Calculated properties

## FeCo₃B₄ (Cm, #8)
LDA results
density of electronic states g(E) within roughly 0.4 eV on either side of the Fermi level: 0.640 states/eV per atom
spin polarization around the Fermi energy: -7.36 %
largest single-site spin moment (m_max): 0.295 Bohr magnetons

## RhNbSe₂Te₂ (Pm, #6)
r2SCAN+D3(BJ) results
mean interlayer spacing ⟨d⟩: 6.378 Å

## Sr₅N₂Se₂ (C2/m, #12)
HSE06 results
cell volume per atom: 26.5 Å3/atom

## NbWMo2 (F-43m)
MACE-MPA-0 (machine-learned potential) results
K0: 312 GPa

## NaSrVF6 (P312), neutral F vacancy, 27-atom cell, from the pure elements
r2SCAN+D3(BJ) results
defect formation energy: 5.90 eV

## MgZr₂Rh (P4mm, #99), neutral missing magnesium atom (V_Mg), 32-atom cell
EV93 results
density of electronic states g(E) within roughly 0.4 eV on either side of the Fermi level: 0.660 states/eV per atom

## In₃Se₄ (R3̄m, #166), sulfur substitutional on selenium (S_Se) (3-fold site), 1 in 16
SG4 results
density of electronic states g(E) within roughly 0.4 eV on either side of the Fermi level: 0.182 states/eV per atom

## InGaAs2 (R-3m)
GGA-PBEsol results
density of electronic states g(E) within roughly 0.2 eV on either side of the Fermi level: 0.539 states/eV per atom
Fermi velocity averaged over the Fermi surface: 7.821 10⁵ m/s

## ε-InSe, yttrium substitutional on indium (Y_In) (site 2 of 2), 1 in 16
HSE06+D3 results
a: 4.053 Å
unit cell dimension c: 17.18 Å
average distance from the impurity site to the 4 nearest atoms: 2.788 Å
relative change in volume per atom: 1.411 %

## HfS (I4₁md, #109), (100) slab, 11.8 Å film
GGA-PBEsol results
remark: doubtful: the gap is so narrow that the bands may be crossed or inverted
calculated energy band gap: 0.05 eV

## Rb₂VF₂Cl₄ (C2/m, #12), (110) slab, 16.8 Å film
LDA+U results
magnetic moment per atom: 0.11 μB per atom

## NbAuAl (P-6m2), (11-20) surface, 13.1 Å film
r²SCAN results
average nearest-neighbor distance: 2.640 Å
slab thickness between the outermost nuclei: 11.18 Å
shortest interatomic distance: 2.481 Å

## NiSbS (P2₁3, #198), (001) slab, 5.9 Å film
LDA results
remark: doubtful: it includes the strain energy of another functional's geometry
surface energy per unit area: 0.79 J/m^2

## La₂Ni₉Si (Cmmm, #65), neutral missing lanthanum atom (V_La), 36-atom cell
HISS results
density of electronic states g(E) within roughly 0.4 eV on either side of the Fermi level: 0.474 states/eV per atom

## In₂GaTe₃ (I4/mmm, #139), (110) slab, 12.1 Å film
TM results
work function φ: 4.43 eV

## Sr5Pd2In (Fmmm), Ca substituting for Sr (3-fold site), 1 in 20
r2SCAN+SOC results
density of electronic states g(E) within roughly 0.4 eV on either side of the Fermi level: 0.505 states/eV per atom

## KAuCl₄ (P2₁/c, #14)
HSE06 results
cell volume per atom: 30.7 Å3/atom
observed: volume = 27.61 Å³/atom (diffraction)

## CaAl₃Ge (P1, #1)
r2SCAN-L results
density of electronic states g(E) within roughly 0.4 eV on either side of the Fermi level: 0.380 states/eV per atom

## Mg₃Tl₂Ga₃ (C2/m, #12)
r²SCAN results
density of electronic states g(E) within roughly 0.4 eV on either side of the Fermi level: 0.344 states/eV per atom

## PdCu₂Sn₂ (P6̄m2, #187)
r2SCAN+SOC results
ΔHf: -0.08 eV per atom

## 1T-TiSe₂
rMS-RPBEl results
density of electronic states g(E) within roughly 0.4 eV on either side of the Fermi level: 0.301 states/eV per atom

## Pb₃O₄ (P4₂/mbc, #135)
r²SCAN results
ΔHf: -1.17 eV per atom
observed: formation enthalpy = -734.7 kJ/mol (tetragonal, 298 K)

## Y2GaTe (R-3m), Lu substituting for Y, 1 in 14
PET-OMat-S (machine-learned potential) results
substitution energy: 0.27 eV

## ScZnIn (P6₃mc, #186), (112̄0) slab, 8.9 Å film
HISS results
calculated energy band gap: 0.00 eV

## RuFeIr3 (C2/m)
r²SCAN results
magnetic moment per atom: 0.57 μB per atom

## LuBiO4 (P21/c), (100) surface, 7.6 Å film
TASK results
E_vac − E_CBM: 4.35 eV

## Y8C3N (R-3m), Hf substituting for Y (next to 2 C and 1 N), 12.5% Hf
r²SCAN results
a: 7.088 Å
unit cell dimension c: 17.84 Å
average distance from the impurity site to the 3 nearest atoms: 2.202 Å
relative change in volume per atom: -4.231 %

## BeZn5S3Se3 (Cm), Te substituting for S (site 2 of 3), 1 in 9
r²SCAN results
substitution energy: 1.15 eV

## ZrSn2Se6 (R-3)
HSE06+D3 results
cell volume per atom: 27.0 Å3/atom

## Hf₃Ta₂Se₁₀ (C2/m, #12)
rVV10 results
ΔHf: -1.04 eV per atom

## Cu₆GaGe (Pmm2, #25)
GGA-PBEsol results
remark: doubtful
energy of mixing ΔE_mix (reference states: Cu₃Ge and Cu₃Ga, both in space group Pmmn): 2.564 meV/atom

## Ta₂Pt₉Ni (P4/mmm, #123), neutral missing platinum atom (V_Pt) (site 3 of 4), 24-atom cell, from the pure elements
r2SCAN+rVV10 results
remark: doubtful: it includes the strain energy of another functional's geometry
defect formation energy: 2.12 eV